At the HSE06 level, Li2Pb in Cmcm shows a bulk modulus of 29 GPa.
According to rVV10, SeO2 in P42/mbc (-3% biaxial strain in the (001) plane) has an atomic volume of 14 Å³/atom. Experimentally, unstrained SeO2 (P42/mbc) has a volume of 14.58 Å³/atom (139 K, diffraction).
At the HSE06 level, ordered TiGa0.5Al0.5 in Fm-3m shows a mean density of states in a window of roughly ±0.2 eV centred on EF of 0.671 states/eV per atom and a mean carrier speed at the Fermi energy of 4.476 10⁵ m/s.
At the HSE06 level, MgZrIrMn in F-43m shows a bulk modulus of 132 GPa.